Calculated properties

At the PBEsol+U level, NaTbO2 in I4_1/amd, #141 shows a magnetic moment of 1.5 μB per atom. At the HSE12s level, MoPt in P4/mmm, #123 shows a computed band gap of 0.0 eV. According to GGA-PBEsol, K3Sc3Se2STe3 in Cm, #8 (ε_[100] = -0.8%, uniaxial) has a volume of 27 Å³ per atom. According to HSE, CsBi2F7 in Cmmm, #65 (external pressure of 2.5 GPa) has a computed smallest direct gap of 4.965 eV. According to GW (G0W0@PBEsol), Li2YAlO4 in I-42m, #121 (constrained to the Li2LaAlO4 lattice) has a computed smallest direct gap of 6.484 eV. At the PET-MAD-S 1.6 (machine-learned potential) level, Al5Si in Cmmm, #65 shows a formation energy of 0.1 eV per atom. According to HSE12s+SOC, In3AlSe6 in R3, #146 has a volume of 24 Å³ per atom. According to rVV10, Sn6As5P in Cm has a computed band gap of 0.0 eV. When unstrained Mg2SiO4 (Fd-3m) is measured, the highest zone-centre phonon is 834 cm⁻¹ (Raman). At the r²SCAN+D3(BJ)-ATM level, Mg2SiO4 in P-3m1 (+3% biaxial strain in the (0001) plane) (remark: without LO-TO splitting) shows a highest zone-center phonon of 980 cm⁻¹. At the rMS-RPBEl level, CaRuAs in P-6m2 shows a formation energy of -0.4 eV per atom. According to DFT-LDA, Cu2Ge in Fm-3m, #225 has a formation energy of 0.1 eV per atom. According to WC, δ-Pd2Al3 (biaxially strained by +2% in the (11-20) plane, cell otherwise fixed) has a computed band gap of 0.0 eV. In the lab, Na2SnO3 (phase not stated) shows a formation enthalpy of -276 kcal/mol (298 K). According to MS0, Na2SnO3 in C2/c, #15 (remark: doubtful: it includes the strain energy of another functional's geometry) has a formation energy of -1.8 eV per atom. According to HSE, TaRuCoZn in F-43m, #216 has a shear modulus (Hill average) of 128.6 GPa, a Young's modulus (Hill average) of 327.2 GPa, an elastic constant C11 of 380.4 GPa, an elastic constant C12 of 169.0 GPa, an elastic constant C44 of 146.6 GPa and a Poisson's ratio (Hill average) of 0.272. According to r²SCAN-L, Fe2NiSi in F-43m has a density of states within about 0.2 eV of the Fermi level of 0.598 states/eV per atom, a mean Fermi velocity of 3.937 10⁵ m/s, a spin polarisation near the Fermi level of -32.01 % and a largest spin moment on one atom of 2.694 μB. At the optB88-vdW level, YAg5Sb in P4/mmm, #123 shows a density of states within about 0.2 eV of the Fermi level of 0.515 states/eV per atom.